DFT results

PBE predicts that tetragonal PbSb (P4/mmm) (remark: doubtful) has a Fermi-surface average of vF of 10.83 10⁵ m/s.
PBEsol gives a sheet of TaS2 a N(E) within ~0.2 eV of EF of 0.503 states/eV per atom.
PET-OMat-S+D3(BJ) (machine-learned potential) gives monoclinic Ga₂Al₅As₇ (C2) (-1.5% biaxial strain in the (100) plane) a volume of 22 Å3/atom.
r2SCAN predicts that orthorhombic PbZrO₃ (Amm2) (-1.6% biaxial strain in the (010) plane) has an electron effective mass of 0.34 m_e.
LDA gives tetragonal In₂S₃ an electron effective mass of 0.15 m_e.
PBEsol gives cubic HfSe₂ (Fm3̄m) a crystallographic density Dx of 8.259 g cm⁻³, an average nearest-neighbour interatomic distance of 2.801 Å, an a of 6.468 Å and an average nearest-neighbor distance at the 4-coordinate Se site of 2.801 Å. When HfSe2 (P-3m1) is measured, the density is 7.46 g/cm³.
MACE-MPA-0 (machine-learned potential) gives orthorhombic TiSi₂O₆ (C222) (P2 order with 67% unlike pairs) a volume of 16 Å3/atom.
r2SCAN predicts that orthorhombic WCo₃ (Pmmm) (no spin) (remark: doubtful: it includes the strain energy of another functional's geometry) has a total energy with respect to the ferromagnetically initialised solution of 163.0 meV per Co atom.
r2SCAN predicts that orthorhombic WRu₃O₈ (Pmmm) (-0.5% biaxial strain in the (001) plane) has a volume of 11 Å3/atom.
SevenNet-0 (machine-learned potential) gives monoclinic TiNbGeSi₃ (C2) (-1% uniaxial strain along [100]) a total energy per atom referenced to zero strain of 0.706 meV per atom and a uniaxial stress (+ tensile, − compressive) of -1.535 GPa.
PBEsol gives tetragonal ordered NaMnAs₀.₅Sb₀.₅ (P4mm) (-1.5% biaxial strain in the (001) plane) an a of 4.100 Å, a length of lattice vector c of 7.325 Å, a crystallographic density Dx of 4.754 g cm⁻³, an average nearest-neighbour interatomic distance of 2.716 Å, a shortest As–neighbor distance in the first coordination shell of 2.492 Å and a largest As–ligand distance in the first coordination shell of 2.492 Å.
PBEsol gives trigonal ordered GaTe₀.₂₅Se₀.₇₅ (P3m1) (+1% uniaxial strain along [0001]) a directional harmonic mean hole mass ⟨1/mh*⟩⁻¹ of 0.150 m_e.
PBEsol predicts that trigonal ordered In₀.₃₇₅Al₀.₆₂₅N (P3m1) (+4.5% uniaxial strain along [0001]) has a total energy per atom referenced to zero strain of 21.80 meV per atom and a uniaxial stress (+ tensile, − compressive) of 13.02 GPa.
PBEsol predicts that SrBaTi2O6 (P4/mmm) (on the lattice of SrBaHf2O6) (remark: doubtful) has an electron effective mass of 0.64 m_e.
PBE gives monoclinic TaSiC₂ (Pm) a formation energy per atom of 0.1 eV atom⁻¹.
PBE predicts that an ultrathin sheet of TaWS₄ (+3% biaxial strain in its plane) has a N(E) within ~0.2 eV of EF of 0.366 states/eV per atom.
TASK gives NaLiS2 (P3m1) (+1.5% biaxial strain in the (0001) plane) a calculated E_gap of 2.2 eV.
LDA gives an ultrathin sheet of InSe a VBM depth below vacuum of 6.2 eV.
r2SCAN predicts that rhombohedral ordered BaS₀.₅Te₀.₅ (R3̄m) (+1.5% biaxial strain in the (0001) plane) has a volume of 39 Å3/atom.
PBEsol gives orthorhombic SrZrO₃ (Pnma) (+1.5% uniaxial strain along [010]) an a of 5.797 Å, a lattice constant b of 8.285 Å, a length of lattice vector c of 5.734 Å, a crystallographic density Dx of 5.471 g cm⁻³, an average nearest-neighbour interatomic distance of 2.178 Å and a shortest Zr–neighbor distance in the first coordination shell of 2.088 Å. When SrZrO3 (Pnma) is measured, a = 5.817, b = 8.205, c = 5.796 Å (quoted experiment, on the paper's own axes). When unstrained SrZrO3 (Pnma) is measured, the density is 5.45 g/cm³.
PET-OMat-S (machine-learned potential) gives IrPt3Si4 (Pm) a frequency of the lowest Γ-point optical mode (negative values denote imaginary frequencies) of 28.58 cm^-1.
r2SCAN gives rhombohedral Al₄Ga₃As₇ (R3m) a directional harmonic mean hole mass ⟨1/mh*⟩⁻¹ of 0.200 m_e.
PBE predicts that hexagonal BeEr₃VS₇ (P6₃) has a volume of 20 Å3/atom.
r2SCAN+rVV10 predicts that SiC (P3m1) has a N(E) within ~0.2 eV of EF of 0.241 states/eV per atom.